Computed values

inverse Heusler Fe2CoSi, +3% biaxial strain in the (001) plane by DFT-HSE06 (remark: doubtful: the run may have ended in a false, metastable or unconverged electronic or spin state) => net magnetic moment μ 1.6 μB per atom; vs experiment: unstrained Fe2CoSi (inverse Heusler Xa (Hg2CuTi type), F-43m): saturation moment per atom 1.248 μB
CuGa2PSe2 in I-4m2, tetragonal, on the lattice of CuGa2AsSe2 by HSE12s => calculated direct gap E_g,dir 1.313 eV, optical transition energy (median) 5.494 eV
Co3BSn in Pm-3m, cubic, +2.25% shear strain between [001] and [110] by PBEsol+DMFT => largest paramagnetic-state d-shell local moment at long times 0.217 μ_B, instantaneous d-shell moment (maximum over sites) 1.400 μ_B, mass enhancement factor 1.584
Nb2CSe2 in R-3m, rhombohedral, started as R-3m by rVV10 => volume per atom 18 A^3/atom
Hf2MoSiC4 in P3m1, trigonal, P3m1 order with 20% unlike pairs by DFT-r2SCAN => a-axis length 3.369 Å, lattice constant c 11.16 Å, density 8.011 g/cc, average nearest-neighbor distance ⟨d_NN⟩ 2.006 Å
CsInBiH in P3m1, trigonal by DFT-HSE06 => a-axis length 4.787 Å, lattice constant c 6.820 Å, density 5.616 g/cc, average nearest-neighbor distance ⟨d_NN⟩ 2.390 Å, shortest H–neighbor distance in the first coordination shell 1.829 Å, longest H bond length in the first coordination shell 1.829 Å
AgPt7 in R-3m, rhombohedral, at 5 GPa by DFT-r2SCAN => volume per atom 15 A^3/atom
TaW5Mo4 in P4/mmm, tetragonal, +1.5% biaxial strain in the (001) plane by DFT-PBEsol => power reflection coefficient at 589 nm 58.47 %, 589 nm refractive index 3.860, 589 nm extinction coefficient 3.683, 193 nm refractive index 1.073, 193 nm extinction coefficient 3.171
δ-Ni5Ga3 by DFT-HSE06 => volume per atom 12 A^3/atom; vs experiment: volume 11.92 Å³/atom (diffraction)
dilithium metasilicate (Li2SiO3) in Cmc2_1, orthorhombic by DFT-HSE06 => calculated E_g 7.2 eV
vanadium(II) selenide (VSe) in Cmcm, orthorhombic by DFT-PBEsol => maximum spin magnetic moment on a single atom 2.007 μ_B
Zr8C4O in P-4m2, tetragonal, +0.5% biaxial strain in the (001) plane by WC => electronic density of states near the Fermi level (within about 0.4 eV) 0.547 states/eV per atom
Ti2NbGa2 in P4/mbm, tetragonal by DFT-r2SCAN => E_form -0.4 eV atom⁻¹
C8H18N2Te4 in C2/m, monoclinic, +1.5% biaxial strain in the (100) plane by r2SCAN+D3(BJ) => m_e* 1.26 m0
Sr4Sn3Si in Pmm2, orthorhombic, +3% uniaxial strain along [001], other dimensions held by MACE-MPA-0 (machine-learned potential) => strain energy 6.163 meV per atom, σ_uniaxial (tensile > 0) 1.898 GPa
TaW2 in P6_3/mmc, hexagonal by DFT-r2SCAN => calculated E_g 0.0 eV
BaSrHf2O6 in R3m, rhombohedral, on the lattice of BaSrTi2O6 by BEEF-vdW => m_e* 0.47 m0
CuGeP2 in I-42d by SevenNet-l3i5 (machine-learned potential) => elastic constant C44 34.70 GPa, Voigt-Reuss-Hill Poisson ratio ν_VRH 0.376, longitudinal wave velocity of the polycrystalline aggregate 5.387 km/s, polycrystalline transverse sound velocity 2.406 km/s, Debye temperature from elastic wave velocities 302.0 K
Pb3SeTe2 in Pmmn by DFT-PBEsol => density 8.331 g/cc, average nearest-neighbor distance ⟨d_NN⟩ 3.102 Å, a-axis length 4.470 Å, b lattice parameter 13.42 Å, lattice constant c 6.350 Å, average nearest-neighbor distance at the 6-coordinate Pb site 3.169 Å
Sr2C3 in Pnnm, orthorhombic by DFT-r2SCAN => E_form -0.2 eV atom⁻¹
EuAu in Cmcm by DFT-r2SCAN (remark: doubtful: it includes the strain energy of another functional's geometry) => E_form -0.9 eV atom⁻¹
Cs2K2CdAsP in R-3m, R-3m order with 0% unlike pairs by DFT-HSE06 => volume per atom 43 A^3/atom
carbon dioxide-III, at 6 GPa by DFT (LDA) => m_h* (harmonic average over directions) 1.855 m0
C12H10CuN12 in P-1, triclinic by DFT-r2SCAN => maximum spin magnetic moment on a single atom 0.680 μ_B